DFT results

According to PW91, Cu has a volume per atom of 11.8 A^3/atom. When it is measured, the volume is 11.58 Å³/atom (diffraction).
According to DFT-LDA, the (101) ThCr2Si2-type Ru2BaAs2 surface (film 11.8 angstroms in thickness) (remark: doubtful: it includes the strain energy of another functional's geometry) has a surface formation energy of 1.54 J/m².
At the PW91 level, a neutral scandium vacancy defect (v_Sc) (site 1 of 2) in GaInZn2Sc2O8 [Cm] (periodic cell with 28 atoms) shows a total spin magnetic moment of the cell of 3 μ_B and a highest spin moment of any atom of 0.631 μ_B.
At the PBEsol+D3(BJ) level, the (110) surface of Li2ClF [P4/mmm] (4.8 Å film) (remark: doubtful: the cells may differ in a second way, such as a distortion that only some of them made, so their differences needn't come from the stated change) shows an electron affinity (EA) of 0.63 eV.
At the DFT (PBE) level, the (11-20) surface of BaSi2 [P6/mmm] (4.1 Å film) shows a density of states within about 0.2 eV of the Fermi energy of 0.480 states/eV per atom.
According to PET-OMat-S (machine-learned potential), GeTe [P4/nmm] has a formation energy of -0.08 eV/atom. Measurements on GeTe (R3m) find a formation enthalpy of -49.5 kJ/mol (powder, 298 K).
According to DFT (PBEsol), BeAu [P2_13] has a density of states within about 0.2 eV of the Fermi energy of 0.254 states/eV per atom.
At the PET-OMAD-S (machine-learned potential) level, TaAs2 [C2/m] shows a volume per atom of 17.7 A^3/atom.
According to DFT (PBE), a gallium-for-lithium substitution (Ga_Li) (site 2 of 2) in NaBaLi4Si2 [Pmm2] (6.25% Ga doping) (remark: doubtful) has a density of states within about 0.4 eV of the Fermi energy of 0.275 states/eV per atom.
According to PET-OMAD-S (machine-learned potential), Ir3Pt [Pm-3m] has a formation energy of 0.07 eV/atom.
According to DFT (PBEsol), ZnPdTi2 [P4/mmm] (with -1% equibiaxial strain applied parallel to (001)) has a lattice parameter a of 3.157 Å and a length of lattice vector c of 6.038 Å.
According to MACE-MPA-0+D3(BJ) (machine-learned potential), Al4Y3LaO12 [Im-3m] (remark: doubtful: the cell and its end members may not have kept one structure) has an energy relative to the composition-weighted average of LaAlO3 and YAlO3 in their Pm-3m forms of 2.771 meV/atom.
According to DFT (PBE), the (001) Nb5Te4 surface [I4/m] (film 5.4 angstroms in thickness) has a density of states within about 0.2 eV of the Fermi energy of 0.746 states/eV per atom.
According to PBE+D3(BJ), a neutral sulfur vacancy defect (v_S) (site 2 of 2) in 4H-SnS2 (periodic cell with 24 atoms) has an average displacement of first-nearest-neighbor atoms away from the defect site of 0.003 Å and a maximum change in position of a host atom of 0.719 Å.
At the DFT (PBE) level, FeB-type TiSi [Pnma] shows a density of states within about 0.2 eV of the Fermi energy of 0.298 states/eV per atom.
According to PBEsol+D3, an antimony-for-cadmium substitution (Sb_Cd) in CdCl2 [R-3m] (25% Sb doping) has a total spin magnetic moment of the cell of 1 μ_B and a highest spin moment of any atom of 0.904 μ_B.